First-principles data

- BaCaPb2O6 (P4/mmm): MACE-MPA-0 (machine-learned potential) (remark: without LO-TO splitting) top zone-centre optical mode 673 cm^-1
- Ge15C (Amm2, orthorhombic): SevenNet-0 (machine-learned potential) (remark: without LO-TO splitting) top zone-centre optical mode 521 cm^-1
- open-framework Si (Si24) (Cmcm), -0.75% biaxial strain in the (001) plane: PET-OMat-S (machine-learned potential) (remark: without LO-TO splitting) top zone-centre optical mode 520 cm^-1 [measured: unstrained Si (diamond, Fd-3m): highest zone-centre phonon = 521 cm⁻¹ (Raman scattering)]
- Al2InSc3N6 (P4mm, tetragonal), ε_biax = +0.8% in the (001) plane: PET-MAD-S 1.6 (machine-learned potential) (remark: without LO-TO splitting) top zone-centre optical mode 821 cm^-1
- Al6PAs3Sb2 (Cm): PET-OMAD-S (machine-learned potential) (remark: without LO-TO splitting) top zone-centre optical mode 403 cm^-1
- PtPdNi2 (R3m): EAM (force field) (remark: without LO-TO splitting) top zone-centre optical mode 278 cm^-1
- cubic perovskite TiMgO3: rigid-ion Morse (force field) (remark: without LO-TO splitting) top zone-centre optical mode 788 cm^-1 [measured: TiMgO3 (R-3): highest zone-centre phonon = 714 cm⁻¹ (powder, 293 K, Raman spectroscopy)]
- Hf5NbN6 (P2/m): PET-OMat-S (machine-learned potential) (remark: without LO-TO splitting) top zone-centre optical mode 528 cm^-1
- cubic CoGe: RPBE (remark: without LO-TO splitting) top zone-centre optical mode 286 cm^-1
- Sn2Au2NiIn (Immm, orthorhombic): PBEsol (remark: without LO-TO splitting) top zone-centre optical mode 184 cm^-1
- H4InNF4 (I4/mcm, tetragonal): PET-MAD-S 1.6+D3(BJ) (machine-learned potential) (remark: without LO-TO splitting) top zone-centre optical mode 3438 cm^-1
- WZr3O8 (P1, triclinic): CHGNet 0.3.0 (machine-learned potential) (remark: without LO-TO splitting) top zone-centre optical mode 582 cm^-1